Within revPBE, CdTbCsSe3 in Cmcm is found to have an atomic volume of 34.8 Å3/atom. In experiments on it, the volume is 31.23 Å³/atom (153 K, diffraction).
face-centered cubic strontium was studied in optB88-vdW, where its atomic volume equals 52.0 Å3/atom. Experimentally, it has a volume of 56.32 Å³/atom (diffraction).
Within BLYP, zero-dimensional perovskite Cs4PbBr6 in R-3c is found to have an atomic volume of 49.5 Å3/atom. Measurements on Cs4PbBr6 (R-3c) find a volume of 42.74 Å³/atom (293 K, diffraction).
galena (PbS) in Fm-3m was studied in AM05, where its atomic volume equals 25.9 Å3/atom. When it is measured, the volume is 26.06 Å³/atom (250 K, diffraction).
Within vdW-DF3-opt2, rhodium silicide in P2_1/c is found to have an atomic volume of 13.3 Å3/atom. In experiments on it, the volume is 13.04 Å³/atom (diffraction).
Within optB88-vdW, B2 GaRh is found to have an atomic volume of 14.0 Å3/atom. Experiment gives it a volume of 13.55 Å³/atom (diffraction).
periclase (magnesium oxide) was studied in rVV10, where its atomic volume equals 9.6 Å3/atom. In experiments on it, the volume is 9.31 Å³/atom (296 K, diffraction).
orthorhombic SnAg8Se6 was studied in optB86b-vdW (remark: it relaxed far from the starting structure), where its atomic volume equals 22.8 Å3/atom. In the lab, SnAg8Se6 (Pmn21) shows a volume of 22.80 Å³/atom (diffraction).